Relaxed structures from a DFT study of interstitial Co in GaSb (F-43m)

They can include metastable forms and reference structures, such as a clean host or a free molecule. Learned potentials proposed many of the starting structures, and made any amorphous part.

A periodic cell (CoGa27Sb27, charge -3), relaxed in DD-RSH-CAM:
55
Lattice="9.157 0 -9.157 0 9.157 -9.157 9.157 9.157 0" pbc="T T T"
Sb 13.92 13.773 -16.903
Sb 10.738 10.812 -16.758
Sb 16.838 16.891 -16.83
Ga 9.241 6.22 -15.27
Ga 12.338 9.378 -15.168
Ga 12.771 14.769 -14.784
Sb 16.893 13.771 -13.892
Sb 13.834 11.078 -13.797
Sb 13.779 17.02 -13.802
Sb 10.73 7.775 -13.723
Sb 7.693 10.728 -13.728
Sb 10.593 13.773 -13.504
Co 13.021 13.251 -13.001
Ga 14.779 14.795 -12.724
Ga 9.187 3.147 -12.252
Ga 15.198 9.37 -12.327
Ga 12.217 6.172 -12.207
Ga 8.952 8.97 -12.163
Ga 11.759 11.804 -11.854
Sb 7.368 7.304 -10.873
Sb 10.682 4.671 -10.669
Sb 13.735 7.781 -10.731
Sb 4.611 10.71 -10.674
Sb 16.782 10.802 -10.721
Sb 7.633 13.803 -10.69
Sb 10.685 16.885 -10.68
Sb 13.471 13.697 -10.578
Sb 10.366 10.341 -10.38
Ga 6.158 9.037 -9.282
Ga 9.199 0.158 -9.174
Ga 12.266 3.146 -9.175
Ga 6.062 3.169 -9.209
Ga 15.286 6.233 -9.247
Ga 3.04 6.213 -9.091
Ga 9.131 6.288 -9.138
Ga 9.116 12.246 -9.114
Ga 12.162 8.989 -8.969
Sb 7.735 10.536 -7.735
Sb 13.73 10.728 -7.694
Sb 7.637 4.63 -7.638
Sb 4.572 7.738 -7.597
Sb 10.685 13.798 -7.628
Sb 10.866 7.322 -7.398
Ga 6.321 12.156 -6.316
Ga 6.154 0.143 -6.158
Ga 9.292 9.045 -6.165
Ga 3.067 3.082 -6.123
Ga 6.125 6.164 -6.125
Ga 9.217 3.183 -6.05
Sb 4.588 4.632 -4.587
Sb 7.602 7.745 -4.583
Sb 10.674 10.717 -4.607
Ga 3.072 0.082 -3.077
Ga 6.125 3.082 -3.063
Ga 9.082 6.234 -3.035

A periodic cell (CoGa27Sb27, charge +3, atomic moments summing to 2 μB), relaxed in DD-RSH-CAM with forces of up to 0.15 eV/Å left:
55
Lattice="9.157 0 -9.157 0 9.157 -9.157 9.157 9.157 0" pbc="T T T"
Sb 10.679 10.67 -16.792
Sb 13.744 13.721 -16.8
Sb 16.791 16.781 -16.794
Ga 12.201 9.171 -15.274
Sb 10.687 7.615 -13.737
Sb 7.63 10.675 -13.732
Sb 13.737 10.675 -13.737
Sb 10.674 13.718 -13.729
Co 13.717 13.701 -13.704
Sb 16.798 13.722 -13.743
Sb 13.739 16.794 -13.738
Ga 9.16 3.05 -12.197
Ga 6.125 6.14 -12.19
Ga 12.215 6.118 -12.215
Ga 9.153 9.164 -12.227
Ga 15.274 9.171 -12.202
Ga 12.155 12.181 -12.155
Sb 10.689 4.566 -10.69
Sb 7.647 7.628 -10.664
Sb 13.736 7.615 -10.689
Sb 10.653 10.632 -10.654
Sb 4.582 10.675 -10.689
Sb 16.789 10.669 -10.679
Sb 7.634 13.723 -10.687
Sb 13.727 13.718 -10.671
Sb 10.679 16.783 -10.679
Ga 9.156 0.01 -9.157
Ga 6.119 3.052 -9.152
Ga 12.198 3.051 -9.161
Ga 3.039 6.131 -9.153
Ga 9.157 6.097 -9.158
Ga 6.087 9.167 -9.16
Ga 12.227 9.163 -9.153
Ga 9.158 12.239 -9.158
Sb 7.657 10.637 -7.659
Sb 7.625 4.568 -7.625
Sb 4.579 7.614 -7.628
Sb 10.663 7.626 -7.649
Sb 13.732 10.674 -7.63
Sb 10.685 13.724 -7.632
Ga 6.156 12.192 -6.156
Ga 6.124 0.022 -6.123
Ga 3.054 3.07 -6.106
Ga 9.154 3.052 -6.118
Ga 0.008 6.131 -6.122
Ga 6.102 6.119 -6.1
Ga 12.193 6.141 -6.126
Ga 9.161 9.167 -6.088
Sb 4.579 4.564 -4.581
Sb 7.629 7.614 -4.579
Sb 10.686 10.674 -4.581
Ga 6.106 3.072 -3.055
Ga 3.039 0.016 -3.039
Ga 9.157 6.131 -3.04
Ga 6.122 6.13 -0.01

A periodic cell (CoGa27Sb27, charge -1, atomic moments summing to 2 μB), relaxed in DD-RSH-CAM with forces of up to 0.14 eV/Å left:
55
Lattice="9.157 0 -9.157 0 9.157 -9.157 9.157 9.157 0" pbc="T T T"
Sb 10.685 10.698 -16.789
Sb 13.752 13.723 -16.765
Sb 16.792 16.795 -16.785
Ga 9.157 12.21 -15.255
Ga 9.149 6.101 -15.249
Ga 12.226 9.189 -15.243
Sb 16.781 13.71 -13.759
Sb 10.677 7.652 -13.735
Sb 7.63 10.677 -13.727
Sb 13.734 10.778 -13.733
Sb 10.685 13.735 -13.73
Co 13.725 13.679 -13.727
Sb 13.729 16.79 -13.734
Ga 12.212 6.123 -12.213
Ga 9.136 9.135 -12.192
Ga 3.051 9.16 -12.203
Ga 15.253 9.195 -12.224
Ga 6.106 12.21 -12.204
Ga 15.254 15.224 -12.217
Ga 12.142 12.142 -12.149
Sb 10.69 4.589 -10.685
Sb 7.615 7.595 -10.707
Sb 13.736 7.655 -10.684
Sb 4.588 10.676 -10.673
Sb 16.793 10.701 -10.68
Sb 13.714 13.729 -10.67
Sb 7.63 13.752 -10.682
Sb 10.681 16.797 -10.671
Sb 10.601 10.633 -10.607
Ga 9.155 0.017 -9.154
Ga 12.217 3.063 -9.155
Ga 9.156 6.097 -9.159
Ga 6.123 9.13 -9.18
Ga 9.166 12.22 -9.161
Ga 15.251 12.209 -9.155
Ga 3.053 6.109 -9.146
Ga 15.255 6.115 -9.148
Ga 12.196 9.153 -9.148
Sb 7.741 10.612 -7.729
Sb 7.629 4.583 -7.628
Sb 10.687 7.635 -7.636
Sb 4.579 7.662 -7.63
Sb 13.729 10.678 -7.627
Sb 10.679 13.75 -7.624
Ga 6.187 12.098 -6.205
Ga 6.099 0.002 -6.102
Ga 3.048 3.054 -6.103
Ga 6.108 6.122 -6.109
Ga 12.2 6.107 -6.13
Ga 9.184 9.143 -6.118
Sb 4.583 4.588 -4.582
Sb 7.634 7.658 -4.581
Sb 10.688 10.675 -4.576
Ga 0.003 3.06 -3.061
Ga 9.162 6.119 -3.055
